Computed values

1. CdTe2 (Pnnm): DFT-PBEsol density 6.56 g/cm³, states at Fermi level 0.10 per eV per atom
2. B₃AsP₂ (P3m1, trigonal): the study of doping limits (r2SCAN, against HSE06's band edges) p-type doping limit above the valence-band top -1.39 eV, n-type doping limit below the conduction-band bottom -0.04 eV
3. Ta2NiOs3Rh2 (P4mm): DFT-r2SCAN energy of formation -0.35 eV per atom
4. Mg₆CdMnGa₈Al₈O₃₂ (P1, triclinic): PBE0 calculated band gap 3.65 eV
5. Zn₂Mn₃O₈ (P4₃32, cubic): DFT-HSE06 volume 10.5 Å³ per atom
6. Si₂O(BO₃)₂ (Pnn2, orthorhombic): r2SCAN+rVV10 energy of formation -2.77 eV per atom
7. Bi₂MgTe₄ (C2/m, monoclinic), (001) surface plane: r2SCAN+rVV10 surface energy 0.24 J/m²
8. LiMn₂Si₂Te₆ (R3, rhombohedral): DFT-r2SCAN net moment 0.00 μB per atom
9. Bi₄GeTe₄ (P-3m1, trigonal): r2SCAN+D4 mean surface energy of the equilibrium shape 0.30 J/m², share of the equilibrium shape on its main form of face 52 %, flatness of the equilibrium shape 2.38, elongation of the equilibrium shape 1, sphericity of the equilibrium shape 0.80, formation energy of a 5 nm particle -0.053 eV per atom
10. BaCaLa₆Cu₄N₈ (Amm2, orthorhombic): DFT-r2SCAN net moment 0.00 μB per atom
11. GaN (P63/mmc): DFT-r2SCAN net moment 0.00 μB per atom
12. MgFeIr2 (P4/mmm): DFT-r2SCAN energy of formation -0.28 eV per atom
13. AuSeO3 (P-1): optB86b-vdW energy of formation -0.50 eV per atom
14. Heusler MgNi₂In, (111) surface plane, no spin: DFT-r2SCAN surface energy 1.51 J/m²
15. HgSc₂HfS₆ (C2/m, monoclinic): HSEsol net moment 0.00 μB per atom
16. ThPt₅Si (P4/mmm, tetragonal), (113) surface plane: DFT-r2SCAN work function 4.68 eV
17. Rb₇Hg₄TlTe₄ (P-43m, cubic): r2SCAN+rVV10 calculated band gap 1.41 eV
18. NaCuMgTe₂ (P3m1, trigonal): HSEsol energy of formation -0.79 eV per atom
19. Mg₃Ta₄O₁₂F₂ (P2₁/c, monoclinic): DFT-r2SCAN bulk modulus 163 GPa
20. Yb₅Hg₄Sb₂ (P-3m1, trigonal): a learned potential, on a structure that the potential relaxed and DFT didn't volume by a learned potential, on a structure that it relaxed and DFT didn't 28.13 Å³ per atom, formation energy by a learned potential, on a structure that it relaxed and DFT didn't -0.740 eV per atom, energy above rivals by a learned potential, on a structure that it relaxed and DFT didn't 82 meV per atom
21. InZr₃N₂ (P6₃/mmc, hexagonal), (10-11) surface plane: DFT-r2SCAN surface energy 1.66 J/m²
22. NdTaO₄ (P2₁/c, monoclinic): DFT-r2SCAN electronic permittivity by r2SCAN 4.66 [experiment: NdTaO4 (M-type fergusonite, I2/a, C2/c): electronic permittivity = 4.57 (ceramic, 300 K, infrared reflectivity fit)]
23. KGaTe₂ (Fdd2, orthorhombic): r2SCAN+rVV10 volume 35.5 Å³ per atom
24. Sr₂CoGeO₆ (P4/mmm, tetragonal): DFT-r2SCAN largest atomic moment 1.99 μB, magnetisation 0.00 T, size of the spin polarisation at Fermi level 0.00 %, lead of parallel spins over the best other order -5 meV per magnetic atom